Relaxed structures from a DFT study of Ir on Si's site in Si2CN4 (Aea2)

They can include metastable forms and reference structures, such as a clean host or a free molecule. Learned potentials proposed many of the starting structures, and made any amorphous part.

A periodic cell (C24IrN96Si47, charge +2, atomic moments summing to 0.8 μB), relaxed in r2SCAN:
168
Lattice="0 -13.9259 0 0 0 -14.5487 10.9346 -6.963 -7.2743" pbc="T T T"
N 10.798 -8.33 -21.55
N 10.185 -16.998 -21.031
Si 7.667 -18.091 -19.389
Si 8.733 -9.808 -19.402
Si 10.392 -16.72 -19.311
N 8.35 -8.175 -19.209
C 8.216 -6.977 -19.192
N 10.817 -15.126 -19.076
N 8.101 -5.776 -19.131
N 7.516 -10.765 -18.654
N 10.259 -10.144 -18.666
N 8.87 -17.099 -18.637
Si 8.717 -16.747 -16.952
Si 7.678 -11.118 -16.977
Si 4.972 -9.767 -17.004
Si 10.412 -9.793 -16.98
Si 5.993 -4.144 -16.972
N 8.35 -15.128 -16.684
C 8.193 -13.933 -16.719
N 8.039 -12.739 -16.695
N 10.781 -8.17 -16.723
N 5.291 -8.148 -16.695
C 5.449 -6.952 -16.728
N 5.596 -5.758 -16.692
N 3.454 -10.166 -16.253
N 7.509 -17.728 -16.226
N 10.247 -17.107 -16.232
N 6.163 -10.743 -16.236
N 8.896 -10.146 -16.237
N 4.789 -3.148 -16.229
Si 7.668 -18.085 -14.551
Si 10.405 -16.743 -14.553
Ir 0.404 -11.303 -14.558
Si 6.006 -11.105 -14.562
Si 8.739 -9.782 -14.561
Si 3.307 -9.732 -14.605
Si 2.249 -4.131 -14.563
Si 4.951 -16.724 -14.549
C 2.772 -6.944 -14.376
N 2.701 -5.746 -14.362
N 5.32 -15.105 -14.273
N 10.787 -15.126 -14.281
C 5.465 -13.91 -14.309
N 5.595 -12.712 -14.283
N 8.361 -8.164 -14.284
N 2.843 -8.15 -14.342
C 8.202 -6.97 -14.31
N 8.041 -5.776 -14.273
N 6.154 -17.71 -13.807
N 8.883 -17.101 -13.815
N 2.06 -10.688 -13.808
N 7.515 -10.749 -13.811
N 4.773 -10.127 -13.814
N 10.253 -10.143 -13.811
N 0.715 -3.895 -13.796
N 3.427 -3.146 -13.798
Si 8.715 -16.739 -12.149
Si 2.207 -11.108 -12.102
Si 7.668 -11.109 -12.136
Si 4.936 -9.775 -12.129
Si 10.407 -9.781 -12.14
Si 0.557 -4.158 -12.099
Si 5.996 -4.146 -12.135
Si 3.283 -2.821 -12.116
N 2.532 -12.745 -12.018
C 2.723 -13.936 -11.941
C 8.185 -13.928 -11.887
N 8.037 -12.733 -11.856
N 5.285 -8.152 -11.864
N 10.781 -8.155 -11.86
C 5.446 -6.957 -11.895
C 10.919 -6.959 -11.869
N 5.601 -5.763 -11.866
N 2.89 -15.12 -11.839
N 8.335 -15.125 -11.846
C 0.022 -6.964 -11.824
N 0.171 -5.775 -11.793
N 7.52 -17.73 -11.389
N 10.251 -17.072 -11.401
N 0.674 -10.78 -11.387
N 6.149 -10.746 -11.392
N 3.417 -10.149 -11.378
N 8.892 -10.142 -11.385
N 2.067 -3.79 -11.373
N 4.796 -3.165 -11.375
Si 7.646 -18.121 -9.724
Si 4.946 -16.736 -9.697
Si 10.331 -16.679 -9.749
Si 0.524 -11.128 -9.685
Si 5.984 -11.104 -9.717
Si 3.255 -9.776 -9.695
Si 8.744 -9.812 -9.709
Si 2.219 -4.145 -9.692
C 5.474 -13.922 -9.465
C 2.736 -6.962 -9.462
C 8.229 -7.001 -9.461
N 7.96 -5.828 -9.474
C 0.002 -0.014 -9.469
N 5.329 -15.117 -9.426
N 10.621 -15.08 -9.361
N 0.158 -12.745 -9.438
N 5.622 -12.726 -9.441
N 2.876 -8.16 -9.436
N 8.519 -8.17 -9.373
N 2.594 -5.767 -9.432
N 6.162 -17.715 -8.951
N 2.042 -10.759 -8.959
N 7.495 -10.731 -8.963
N 10.24 -10.267 -8.953
N 4.771 -10.138 -8.962
N 0.695 -3.796 -8.96
N 3.432 -3.169 -8.954
N 8.899 -17.188 -8.947
N 10.447 -19.882 -7.299
Si 8.641 -16.732 -7.308
Si 2.198 -11.118 -7.278
Si 7.628 -11.113 -7.296
Si 10.394 -9.996 -7.281
Si 4.925 -9.783 -7.286
Si 0.538 -4.153 -7.283
Si 5.985 -4.165 -7.279
Si 3.272 -2.814 -7.279
C 10.665 -7.165 -7.169
N 8.258 -15.133 -7.071
C 8.131 -13.933 -7.092
N 8.002 -12.742 -7.06
N 2.9 -15.121 -6.998
C 2.74 -13.927 -7.031
N 2.58 -12.733 -7
N 5.31 -8.167 -7.009
C 0.007 -6.968 -7.038
C 5.46 -6.973 -7.039
N 0.162 -5.773 -7.006
N 5.614 -5.779 -7.004
N 7.512 -17.744 -6.523
N 0.68 -10.764 -6.53
N 6.138 -10.756 -6.533
N 8.887 -10.216 -6.525
N 3.409 -10.132 -6.54
N 2.057 -3.792 -6.54
N 4.789 -3.178 -6.531
Si 4.949 -16.746 -4.859
Si 0.525 -11.121 -4.859
Si 5.997 -11.118 -4.856
Si 3.269 -9.77 -4.868
Si 2.219 -4.146 -4.87
N 5.338 -15.129 -4.58
C 5.474 -13.933 -4.611
N 5.609 -12.734 -4.575
N 2.854 -8.167 -4.559
C 2.726 -6.966 -4.607
N 2.592 -5.769 -4.585
N 0.121 -12.723 -4.525
N 6.153 -17.734 -4.105
N 2.068 -10.793 -4.121
N 4.787 -10.129 -4.122
N 0.701 -3.784 -4.119
N 3.428 -3.166 -4.111
Si 2.258 -11.121 -2.46
Si 0.586 -4.152 -2.457
Si 3.291 -2.791 -2.446
N 2.942 -15.056 -2.221
C 0.027 -6.959 -2.173
N 0.364 -5.809 -2.184
C 2.652 -13.9 -2.121
N 2.329 -12.733 -1.944
N 0.735 -10.605 -1.751
N 2.058 -3.713 -1.673

A periodic cell (C24IrN96Si47, charge -5), relaxed in r2SCAN:
168
Lattice="0 -13.9259 0 0 0 -14.5487 10.9346 -6.963 -7.2743" pbc="T T T"
C 10.729 -6.998 -21.055
N 10.24 -16.792 -21.027
N 9.553 -6.458 -20.606
C 8.641 -6.782 -19.602
Si 8.792 -9.597 -19.452
Si 7.707 -18.157 -19.39
Si 10.337 -16.68 -19.381
N 8.494 -8.036 -19.182
N 7.883 -5.827 -19.073
C 10.854 -13.89 -18.989
N 10.515 -15.031 -18.85
N 7.574 -10.662 -18.688
N 10.28 -10.139 -18.653
N 6.153 -17.672 -18.64
N 8.839 -17.094 -18.591
Si 8.695 -16.722 -16.953
Si 7.72 -11.055 -17.034
Si 4.936 -9.8 -16.98
Si 10.429 -9.716 -17.01
Si 6.002 -4.167 -16.991
C 10.921 -20.814 -16.758
N 8.128 -12.692 -16.793
C 8.197 -13.898 -16.738
N 5.309 -8.169 -16.705
N 10.835 -8.097 -16.712
C 5.463 -6.974 -16.733
N 5.581 -5.774 -16.669
N 8.258 -15.098 -16.612
N 6.198 -10.753 -16.257
N 3.432 -10.2 -16.275
N 7.487 -17.702 -16.193
N 10.208 -17.043 -16.166
N 8.923 -10.102 -16.228
N 4.779 -3.203 -16.216
Si 6.022 -11.116 -14.582
Si 3.171 -9.963 -14.572
Si 8.753 -9.765 -14.559
Si 7.654 -18.055 -14.536
Si 4.921 -16.783 -14.543
Si 10.374 -16.715 -14.505
Si 2.203 -4.249 -14.539
N 5.761 -12.783 -14.354
N 5.293 -15.149 -14.271
C 5.512 -13.964 -14.34
C 10.909 -13.884 -14.288
N 2.875 -8.271 -14.33
N 8.38 -8.139 -14.27
C 2.736 -7.078 -14.334
C 8.219 -6.945 -14.303
N 2.623 -5.866 -14.283
N 8.061 -5.752 -14.261
N 10.713 -15.07 -14.215
N 0.141 -1.218 -14.194
N 2.091 -10.992 -13.878
N 4.782 -10.199 -13.853
N 6.141 -17.741 -13.776
N 8.85 -17.075 -13.78
N 7.538 -10.735 -13.815
N 10.265 -10.106 -13.792
N 0.691 -3.885 -13.811
N 3.42 -3.246 -13.796
Ir 0.082 -12.055 -13.724
Si 1.913 -11.315 -12.255
Si 4.843 -9.875 -12.168
Si 8.707 -16.729 -12.098
Si 7.682 -11.072 -12.132
Si 10.426 -9.754 -12.107
Si 0.539 -4.157 -12.124
Si 5.998 -4.197 -12.102
Si 3.268 -2.828 -12.132
N 2.979 -15.133 -11.87
N 8.243 -15.108 -11.859
C 8.171 -13.905 -11.892
N 8.091 -12.7 -11.875
N 5.237 -8.212 -11.933
C 5.436 -7.025 -11.922
N 5.644 -5.832 -11.857
N 10.816 -8.134 -11.844
N 0.262 -5.767 -11.766
C 2.707 -13.959 -11.737
N 2.483 -12.796 -11.519
N 7.509 -17.73 -11.361
N 10.23 -17.022 -11.404
N 6.161 -10.746 -11.403
N 3.374 -10.268 -11.421
N 8.903 -10.108 -11.375
N 2.065 -3.787 -11.368
N 4.78 -3.227 -11.368
N 0.709 -10.495 -11.258
Si 3.24 -9.834 -9.792
Si 7.682 -18.043 -9.665
Si 10.469 -16.857 -9.655
Si 4.933 -16.746 -9.707
Si 6.016 -11.086 -9.722
Si 0.508 -11.008 -9.677
Si 8.777 -9.76 -9.679
Si 2.204 -4.149 -9.7
N 5.249 -15.097 -9.496
C 10.925 -13.976 -9.462
C 5.463 -13.911 -9.495
N 2.899 -8.164 -9.548
C 2.728 -6.974 -9.506
N 10.802 -15.168 -9.419
N 0.091 -12.651 -9.434
N 5.677 -12.726 -9.437
N 8.395 -8.138 -9.428
C 8.191 -6.949 -9.443
N 2.564 -5.776 -9.396
N 7.948 -5.772 -9.434
N 7.533 -10.729 -8.975
N 4.777 -10.136 -8.993
N 6.157 -17.663 -8.935
N 8.9 -17.106 -8.949
N 2.034 -10.715 -8.913
N 10.292 -10.116 -8.95
N 0.702 -3.738 -8.946
N 3.427 -3.184 -8.94
Si 8.778 -16.702 -7.253
N 8.119 -15.095 -7.252
Si 2.197 -11.052 -7.254
Si 7.723 -11.071 -7.282
Si 4.958 -9.741 -7.327
Si 0.543 -4.1 -7.281
Si 3.273 -2.789 -7.272
Si 10.489 -9.688 -7.242
Si 6.025 -4.083 -7.247
C 8.094 -13.9 -7.139
N 5.309 -8.103 -7.101
C 5.451 -6.904 -7.087
N 2.864 -15.087 -7.046
C 2.716 -13.888 -7.041
N 2.566 -12.694 -6.981
N 8.039 -12.696 -6.987
N 0.167 -5.73 -7.025
N 5.553 -5.704 -7.046
N 6.184 -10.686 -6.562
N 3.454 -10.093 -6.562
N 8.938 -10.121 -6.562
N 7.513 -17.657 -6.512
N 0.684 -10.691 -6.504
N 2.054 -3.755 -6.517
N 4.779 -3.117 -6.51
Si 6.075 -11.038 -4.881
Si 3.316 -9.786 -4.878
Si 4.948 -16.709 -4.823
Si 0.542 -11.044 -4.801
Si 2.212 -4.13 -4.841
N 0.117 -12.697 -4.671
N 5.24 -15.053 -4.567
C 0.002 -13.891 -4.635
C 5.486 -13.871 -4.625
N 5.722 -12.689 -4.632
N 2.93 -8.149 -4.61
C 2.756 -6.958 -4.637
N 2.577 -5.765 -4.615
N 2.13 -10.786 -4.2
N 4.826 -10.12 -4.126
N 0.693 -3.792 -4.097
N 3.42 -3.168 -4.089
Si 2.187 -11.172 -2.476
N 2.781 -12.787 -2.393
Si 0.525 -4.183 -2.407
Si 3.252 -2.85 -2.396
C 2.794 -13.978 -2.251
N 0.1 -5.799 -2.194
N 2.847 -15.18 -2.092
N 0.668 -10.967 -1.95
N 2.065 -3.88 -1.679

A periodic cell (C24IrN96Si47, charge -4, atomic moments summing to 0.9 μB), relaxed in r2SCAN with forces of up to 0.16 eV/Å left:
168
Lattice="0 -13.9259 0 0 0 -14.5487 10.9346 -6.963 -7.2743" pbc="T T T"
Ir 10.841 -18.934 -21.57
C 10.657 -6.942 -21.409
N 10.205 -16.756 -21.073
N 9.753 -6.359 -20.582
C 8.759 -6.727 -19.634
Si 8.802 -9.583 -19.465
Si 7.72 -18.121 -19.41
Si 10.363 -16.666 -19.426
N 8.628 -7.991 -19.28
N 7.997 -5.785 -19.114
C 10.928 -13.9 -19.03
N 10.682 -15.064 -18.853
N 7.552 -10.602 -18.678
N 8.859 -17.054 -18.622
N 10.265 -10.151 -18.647
Si 8.715 -16.712 -16.974
Si 7.703 -11.038 -17.032
Si 4.91 -9.803 -16.969
Si 10.42 -9.741 -17.003
Si 6.016 -4.167 -16.998
C 8.206 -13.884 -16.755
N 8.099 -12.682 -16.817
N 5.282 -8.168 -16.718
N 10.824 -8.124 -16.701
C 5.463 -6.976 -16.744
N 5.617 -5.78 -16.685
N 8.314 -15.082 -16.632
N 7.504 -17.692 -16.207
N 10.224 -17.072 -16.192
N 6.185 -10.736 -16.245
N 3.409 -10.189 -16.233
N 8.915 -10.108 -16.219
N 4.783 -3.209 -16.233
Si 4.931 -16.758 -14.566
Si 6.014 -11.096 -14.571
Si 7.663 -18.055 -14.545
Si 10.387 -16.742 -14.525
Si 3.191 -9.897 -14.536
Si 8.751 -9.774 -14.548
Si 2.209 -4.203 -14.544
N 0.044 -1.186 -14.451
N 5.322 -15.129 -14.298
N 10.757 -15.106 -14.25
C 5.496 -13.936 -14.343
C 10.929 -13.915 -14.305
N 5.69 -12.745 -14.326
N 2.91 -8.21 -14.312
N 8.375 -8.148 -14.263
C 2.757 -7.019 -14.318
C 8.21 -6.954 -14.303
N 2.631 -5.811 -14.264
N 8.046 -5.76 -14.27
N 6.148 -17.715 -13.797
N 8.874 -17.098 -13.777
N 2.096 -10.889 -13.809
N 7.538 -10.754 -13.809
N 4.808 -10.136 -13.83
N 10.263 -10.136 -13.793
N 0.703 -3.819 -13.815
N 3.429 -3.2 -13.811
Si 2.114 -11.129 -12.187
Si 4.899 -9.81 -12.15
Si 8.741 -16.765 -12.089
Si 7.67 -11.105 -12.128
Si 10.422 -9.808 -12.107
Si 5.989 -4.152 -12.124
Si 0.537 -4.137 -12.139
Si 3.26 -2.797 -12.145
N 2.922 -15.106 -11.881
N 8.349 -15.128 -11.851
C 8.191 -13.935 -11.884
N 8.029 -12.738 -11.867
N 5.277 -8.169 -11.864
C 5.435 -6.975 -11.899
N 5.593 -5.777 -11.873
C 2.677 -13.919 -11.826
N 10.802 -8.189 -11.834
N 0.251 -5.761 -11.849
N 2.457 -12.746 -11.681
N 7.498 -17.725 -11.375
N 10.239 -17.137 -11.36
N 6.158 -10.738 -11.385
N 0.672 -10.643 -11.351
N 3.412 -10.189 -11.377
N 8.897 -10.153 -11.379
N 2.06 -3.766 -11.376
N 4.776 -3.175 -11.383
Si 7.663 -18.068 -9.685
Si 4.93 -16.738 -9.71
Si 6.002 -11.083 -9.703
Si 0.506 -11.049 -9.716
Si 3.256 -9.794 -9.728
Si 8.771 -9.798 -9.688
Si 2.201 -4.129 -9.711
Si 10.455 -16.912 -9.616
N 10.864 -15.239 -9.452
N 5.258 -15.097 -9.464
C 0.003 -13.883 -9.471
C 5.446 -13.907 -9.48
N 2.906 -8.147 -9.473
C 2.734 -6.955 -9.484
C 8.197 -6.977 -9.475
N 7.944 -5.8 -9.481
N 0.141 -12.687 -9.422
N 5.624 -12.715 -9.441
N 8.414 -8.164 -9.444
N 2.565 -5.76 -9.429
N 6.139 -17.688 -8.952
N 8.862 -17.103 -8.972
N 7.515 -10.736 -8.963
N 10.268 -10.213 -8.967
N 4.774 -10.128 -8.954
N 2.025 -10.712 -8.935
N 0.696 -3.758 -8.948
N 3.421 -3.171 -8.947
Si 8.733 -16.682 -7.281
N 8.045 -15.09 -7.292
Si 2.189 -11.076 -7.27
Si 7.707 -11.071 -7.27
Si 4.935 -9.748 -7.28
Si 10.467 -9.704 -7.291
Si 0.543 -4.128 -7.282
Si 6.013 -4.095 -7.26
Si 3.265 -2.803 -7.274
C 8.043 -13.898 -7.154
C 2.708 -13.909 -7.056
C 5.426 -6.914 -7.056
N 2.848 -15.107 -7.03
N 2.567 -12.713 -7.027
N 8.011 -12.697 -6.975
N 5.255 -8.11 -7.036
N 0.167 -5.758 -7.022
N 5.558 -5.718 -7.043
N 8.932 -10.127 -6.565
N 7.495 -17.652 -6.528
N 0.681 -10.732 -6.507
N 6.17 -10.689 -6.542
N 3.425 -10.133 -6.527
N 2.056 -3.781 -6.525
N 4.772 -3.132 -6.52
Si 6.061 -11.037 -4.862
Si 4.956 -16.717 -4.834
Si 0.541 -11.11 -4.819
Si 3.268 -9.816 -4.836
Si 2.22 -4.156 -4.849
N 0.183 -12.765 -4.667
N 5.264 -15.064 -4.573
C 5.509 -13.88 -4.625
N 5.745 -12.697 -4.612
N 2.903 -8.174 -4.595
C 2.759 -6.98 -4.63
N 2.616 -5.781 -4.618
C 0.026 -0.029 -4.629
N 6.161 -17.689 -4.104
N 2.061 -10.774 -4.099
N 4.789 -10.148 -4.106
N 0.694 -3.842 -4.107
N 3.424 -3.176 -4.102
Si 2.152 -11.191 -2.379
Si 0.535 -4.237 -2.42
Si 3.253 -2.856 -2.411
N 2.766 -12.788 -2.333
C 2.792 -13.982 -2.218
C 0.053 -7.082 -2.206
N 0.179 -5.871 -2.202
N 2.871 -15.184 -2.087
N 0.629 -11.032 -1.732
N 2.065 -3.877 -1.689

A periodic cell (C12IrN48Si23, charge -1), relaxed in r2SCAN with forces of up to 0.29 eV/Å left:
84
Lattice="10.9346 0 0 5.4673 -6.963 -7.2743 5.4673 6.963 -7.2743" pbc="T T T"
C 16.438 0.034 -14.321
N 19.269 -1.159 -11.879
C 13.6 0.037 -11.871
C 19.166 0.043 -11.938
N 19.058 1.246 -11.942
N 13.933 -1.125 -11.822
N 13.272 1.194 -11.848
Si 7.806 -4.246 -9.816
Si 13.178 -4.164 -9.685
Si 15.97 -2.913 -9.725
Si 10.427 -2.784 -9.704
Si 16.93 2.741 -9.703
Si 11.427 2.874 -9.691
Si 14.208 4.109 -9.705
Si 8.661 4.148 -9.629
N 10.72 -1.142 -9.458
C 16.436 -0.093 -9.459
C 10.891 0.05 -9.478
N 16.581 1.104 -9.477
N 16.283 -1.285 -9.377
N 11.05 1.245 -9.437
N 17.194 -3.969 -9.252
N 8.928 -3.222 -8.987
N 15.709 3.694 -8.962
N 11.684 -3.708 -8.943
N 14.493 -3.347 -8.858
N 7.501 3.088 -8.923
N 12.951 3.207 -8.95
N 10.205 3.819 -8.925
N 6.017 -6.051 -7.747
N 13.481 -1.117 -7.498
Ir 5.635 -4.122 -7.366
C 5.71 6.788 -7.371
Si 11.465 -4.091 -7.276
Si 8.674 -2.864 -7.321
Si 14.134 -2.666 -7.278
C 13.507 0.067 -7.252
Si 13.131 2.874 -7.275
Si 15.915 4.11 -7.293
Si 10.384 4.182 -7.261
N 8.384 -1.197 -7.158
Si 7.677 2.777 -7.237
C 8.254 -0.007 -7.06
N 11.195 -5.744 -7.041
N 13.516 1.245 -6.994
N 10.763 5.81 -6.997
N 8.145 1.19 -6.909
N 5.485 5.651 -6.949
N 14.371 3.831 -6.562
N 7.454 -3.742 -6.525
N 12.954 -3.669 -6.499
N 10.196 -3.198 -6.529
N 6.146 3.078 -6.516
N 11.61 3.208 -6.537
N 8.864 3.826 -6.523
N 15.594 -2.677 -6.384
Si 7.562 -4.108 -4.88
Si 10.367 -2.852 -4.852
Si 11.495 2.81 -4.864
Si 14.231 4.188 -4.893
Si 13.135 -4.092 -4.843
Si 6.032 2.859 -4.826
Si 8.757 4.202 -4.847
Si 4.871 -2.626 -4.711
N 11.123 1.167 -4.654
N 10.747 -1.218 -4.599
C 10.935 -0.024 -4.648
N 5.711 1.246 -4.484
C 5.444 0.088 -4.325
N 13.055 3.151 -4.201
N 11.594 -3.832 -4.104
N 6.088 -3.686 -4.078
N 8.856 -3.22 -4.104
N 5.184 -1.071 -4.094
N 7.546 3.248 -4.07
N 4.811 3.847 -4.115
N 10.271 3.795 -4.14
N 3.351 -3.104 -4.034
N 2.95 1.135 -2.437
N 8.473 -1.205 -2.156
C 2.828 -0.045 -2.221
C 8.214 -0.03 -2.21
N 7.938 1.143 -2.218
N 2.733 -1.23 -1.975

A periodic cell (C12IrN48Si23, charge -1), relaxed in r2SCAN:
84
Lattice="10.9346 0 0 5.4673 -6.963 -7.2743 5.4673 6.963 -7.2743" pbc="T T T"
C 16.464 -0.003 -14.326
N 13.368 1.256 -12.132
C 13.672 0.097 -11.99
N 19.266 -1.217 -11.87
C 19.174 -0.014 -11.893
N 19.084 1.189 -11.853
N 13.979 -1.063 -11.813
Si 7.762 -4.187 -9.709
Si 13.165 -4.139 -9.72
Si 15.935 -2.914 -9.672
Si 10.446 -2.811 -9.72
Si 16.945 2.739 -9.684
Si 11.466 2.842 -9.696
Si 8.706 4.131 -9.653
Si 14.224 4.123 -9.683
N 10.867 -1.185 -9.552
C 10.98 0.012 -9.522
C 16.458 -0.096 -9.417
N 16.576 1.107 -9.443
N 11.102 1.211 -9.445
N 16.344 -1.293 -9.329
N 17.147 -3.956 -9.085
N 8.938 -3.155 -8.97
N 11.661 -3.768 -8.946
N 14.399 -3.23 -8.939
N 7.523 3.108 -8.925
N 12.975 3.189 -8.937
N 15.725 3.707 -8.94
N 10.239 3.787 -8.929
N 15.688 -6.018 -7.718
Si 11.488 -4.137 -7.272
Si 14.2 -2.82 -7.275
Si 8.787 -2.717 -7.306
Si 13.124 2.8 -7.268
Si 15.876 4.082 -7.267
Si 10.422 4.155 -7.259
C 15.961 6.795 -7.336
Ir 5.836 -4.457 -7.194
N 8.766 -1.018 -7.24
Si 7.701 2.844 -7.232
N 13.631 -1.225 -7.134
C 13.584 -0.022 -7.098
C 8.428 0.118 -7.06
N 11.117 -5.769 -7.025
N 13.522 1.18 -7.016
N 10.891 5.759 -7.021
N 5.337 5.678 -6.933
N 8.138 1.27 -6.832
N 13.005 -3.816 -6.513
N 7.495 -3.403 -6.49
N 10.279 -3.18 -6.514
N 6.167 3.135 -6.522
N 11.61 3.145 -6.512
N 14.352 3.746 -6.527
N 8.885 3.891 -6.517
N 15.685 -2.977 -6.436
Si 7.638 -4.009 -4.93
Si 14.21 4.124 -4.859
Si 13.17 -4.159 -4.836
Si 10.43 -2.86 -4.83
Si 4.92 -2.715 -4.771
Si 11.477 2.792 -4.826
Si 6.042 2.85 -4.844
Si 8.775 4.248 -4.831
C 10.959 -0.039 -4.588
N 5.735 1.221 -4.558
N 11.095 1.159 -4.587
N 10.827 -1.238 -4.534
C 5.466 0.055 -4.461
N 5.195 -1.111 -4.295
N 11.638 -3.857 -4.089
N 6.149 -3.717 -4.082
N 8.917 -3.209 -4.072
N 3.397 -3.149 -4.057
N 13.019 3.131 -4.118
N 7.534 3.292 -4.098
N 4.794 3.78 -4.113
N 10.277 3.799 -4.103
N 7.942 1.154 -2.354
C 8.201 -0.018 -2.262
C 2.81 -0.03 -2.155
N 2.838 1.176 -2.216
N 8.44 -1.197 -2.137
N 2.795 -1.233 -2.029

A periodic cell (C24IrN96Si47, charge +1), relaxed in r2SCAN:
168
Lattice="0 -13.9259 0 0 0 -14.5487 10.9346 -6.963 -7.2743" pbc="T T T"
N 10.879 -8.349 -21.565
C 10.693 -7.176 -21.588
N 10.19 -16.979 -21.042
Si 7.659 -18.086 -19.39
Si 8.747 -9.799 -19.406
Si 10.398 -16.72 -19.333
N 8.378 -8.165 -19.201
C 8.203 -6.972 -19.177
N 8.036 -5.781 -19.105
N 10.783 -15.121 -19.036
N 7.525 -10.752 -18.656
N 10.27 -10.14 -18.668
N 8.873 -17.108 -18.642
Si 8.718 -16.749 -16.962
Si 7.684 -11.112 -16.979
Si 4.966 -9.772 -16.995
Si 10.419 -9.787 -16.984
Si 5.986 -4.137 -16.974
N 8.343 -15.128 -16.695
C 8.194 -13.932 -16.731
N 8.044 -12.737 -16.707
N 10.785 -8.163 -16.72
N 5.284 -8.144 -16.7
C 5.441 -6.948 -16.73
N 5.588 -5.753 -16.697
N 7.505 -17.725 -16.229
N 10.243 -17.104 -16.23
N 6.174 -10.735 -16.234
N 3.465 -10.196 -16.248
N 8.905 -10.145 -16.237
N 4.785 -3.138 -16.229
Si 7.665 -18.08 -14.555
Si 10.4 -16.74 -14.554
Ir 0.375 -11.336 -14.578
Si 6.005 -11.098 -14.56
Si 3.279 -9.791 -14.59
Si 8.74 -9.781 -14.561
Si 2.252 -4.164 -14.568
Si 4.942 -16.726 -14.546
N 2.822 -8.185 -14.367
C 2.768 -6.98 -14.399
N 2.714 -5.776 -14.385
N 5.307 -15.104 -14.267
N 10.773 -15.118 -14.287
C 5.46 -13.909 -14.309
C 10.932 -13.923 -14.316
N 5.603 -12.713 -14.29
N 8.357 -8.162 -14.291
C 8.198 -6.968 -14.317
N 8.038 -5.774 -14.281
N 6.153 -17.706 -13.807
N 8.881 -17.103 -13.816
N 2.094 -10.779 -13.803
N 7.52 -10.75 -13.81
N 4.781 -10.121 -13.813
N 10.256 -10.133 -13.809
N 0.714 -3.928 -13.803
N 3.424 -3.167 -13.798
Si 8.711 -16.737 -12.149
Si 2.201 -11.11 -12.107
Si 7.668 -11.104 -12.133
Si 4.931 -9.773 -12.131
Si 10.406 -9.771 -12.136
Si 0.558 -4.172 -12.103
Si 5.995 -4.145 -12.134
Si 3.276 -2.819 -12.121
C 10.909 -20.871 -11.875
N 2.881 -15.125 -11.852
N 8.305 -15.124 -11.878
C 2.716 -13.933 -11.88
C 8.174 -13.925 -11.898
N 2.536 -12.741 -11.857
N 8.04 -12.728 -11.853
N 5.292 -8.15 -11.859
N 10.764 -8.141 -11.86
C 5.451 -6.956 -11.891
N 5.606 -5.762 -11.863
C 0.005 -6.964 -11.794
N 0.162 -5.773 -11.758
N 7.517 -17.727 -11.386
N 10.242 -17.057 -11.399
N 0.677 -10.762 -11.378
N 6.151 -10.743 -11.389
N 3.419 -10.143 -11.375
N 8.891 -10.137 -11.383
N 2.068 -3.798 -11.376
N 4.793 -3.166 -11.379
Si 7.65 -18.115 -9.718
Si 4.946 -16.74 -9.701
Si 10.328 -16.662 -9.737
Si 0.525 -11.118 -9.691
Si 5.987 -11.107 -9.715
Si 3.258 -9.779 -9.697
Si 8.743 -9.812 -9.704
Si 2.22 -4.146 -9.695
C 5.475 -13.926 -9.466
C 10.913 -13.893 -9.47
C 2.742 -6.962 -9.454
C 8.227 -7.001 -9.456
N 7.994 -5.82 -9.476
C 0.001 -0.006 -9.465
N 5.329 -15.121 -9.427
N 10.508 -15.028 -9.414
N 0.151 -12.736 -9.428
N 5.623 -12.73 -9.441
N 2.888 -8.158 -9.428
N 8.475 -8.178 -9.367
N 2.596 -5.766 -9.421
N 6.154 -17.725 -8.953
N 2.041 -10.751 -8.952
N 7.501 -10.746 -8.962
N 10.242 -10.257 -8.957
N 4.774 -10.142 -8.958
N 0.699 -3.79 -8.959
N 3.43 -3.167 -8.955
N 8.886 -17.176 -8.944
Si 8.65 -16.733 -7.298
Si 2.196 -11.107 -7.274
Si 7.643 -11.115 -7.292
Si 10.413 -9.988 -7.284
Si 4.929 -9.783 -7.284
Si 5.983 -4.161 -7.277
Si 0.538 -4.145 -7.281
Si 3.27 -2.807 -7.281
N 8.217 -15.136 -7.066
C 8.125 -13.934 -7.079
N 10.422 -19.899 -6.974
N 2.893 -15.114 -7.004
C 2.733 -13.92 -7.033
N 2.572 -12.726 -6.997
N 8.026 -12.738 -7.034
N 5.309 -8.165 -7.008
C 5.455 -6.971 -7.038
N 0.156 -5.766 -7.008
N 5.601 -5.775 -7.004
N 7.505 -17.746 -6.523
N 6.149 -10.75 -6.532
N 0.68 -10.748 -6.525
N 8.897 -10.199 -6.53
N 3.415 -10.132 -6.534
N 2.056 -3.785 -6.539
N 4.785 -3.171 -6.532
Si 4.944 -16.734 -4.859
Si 0.522 -11.099 -4.851
Si 6.005 -11.105 -4.854
Si 3.271 -9.77 -4.86
Si 2.22 -4.135 -4.867
N 5.332 -15.115 -4.588
C 5.476 -13.919 -4.613
N 5.617 -12.722 -4.574
N 2.864 -8.157 -4.565
C 2.733 -6.957 -4.61
N 2.598 -5.759 -4.589
N 0.116 -12.71 -4.544
N 6.146 -17.716 -4.103
N 2.067 -10.782 -4.118
N 4.794 -10.12 -4.12
N 0.702 -3.771 -4.12
N 3.423 -3.148 -4.108
Si 0.587 -4.146 -2.457
Si 2.213 -11.094 -2.441
Si 3.283 -2.768 -2.438
N 2.94 -15.033 -2.211
N 0.373 -5.796 -2.187
C 2.607 -13.885 -2.114
N 2.237 -12.73 -1.95
N 0.734 -10.529 -1.742
N 2.058 -3.707 -1.672
